DFT results

crystal & space group & case & theory & remark & result & experimental value \\
\hline
cubic K₂AgSbI₆ & Fm3̄m & - & DFT (r2SCAN) & - & density 4.168 g/cm³; mean distance to the nearest neighbour 3.222 Å; lattice constant a 11.95 Å; mean distance from the I site to its 2 nearest neighbours 2.986 Å & - \\
tetragonal Mn₃AgN & P4̄m2 & -1.5% biaxial strain in the (001) plane, other dimensions held & DFT (PBE) & - & mean distance to the nearest neighbour 2.108 Å; shortest distance from Mn to its first shell of neighbours 1.940 Å; longest distance from Mn to its first shell of neighbours 1.974 Å & - \\
monoclinic Ta₅NbC₃ & Cm & - & optB88-vdW & doubtful: it includes the strain energy of another functional's geometry & formation energy -0.62 eV/atom & - \\
GaTe & - & two-dimensional structure & PBE+D3 & - & computed band gap 1.48 eV & - \\
orthorhombic AsTaTe₄ & Cmmm & at 1 GPa & MACE-MPA-0 (machine-learned potential) & - & volume 29.8 Å³/atom & - \\
hexagonal SrTiO₃ & P6₃/mmc & +1.2% biaxial strain in the (0001) plane & DFT (PBEsol) & - & strain normal to the (0001) plane -0.720 % & - \\
GeSSe & - & two-dimensional structure, -1% biaxial strain in its plane & PBE+D3(BJ) & without LO-TO splitting & highest zone-center phonon frequency 361 cm-1 & - \\
Co5AgCu2 & Pm & +1.6% biaxial strain in the (100) plane, other dimensions held & EAM (force field) & - & energy relative to the unstrained cell 6.088 meV/atom; mean in-plane stress, positive in tension 4.848 GPa & - \\
tetragonal LuBiAl₂O₆ & P4/mmm & - & DFT (PBE) & - & volume 10.6 Å³/atom & - \\
HfO2 & P42/nmc & -1% biaxial strain in the (001) plane & MACE-MPA-0 (machine-learned potential) & - & volume 11.1 Å³/atom & unstrained HfO2 (P21/c): volume = 11.53 Å³/atom (diffraction) \\
orthorhombic CdZnSSe & Pmc2₁ & - & DFT (PBEsol) & without LO-TO splitting & highest zone-center phonon frequency 283 cm-1 & - \\
trigonal Sn₃TiS₄Se₄ & P3̄m1 & - & PET-OMAD-S+D3(BJ) (machine-learned potential) & - & volume 21.5 Å³/atom & - \\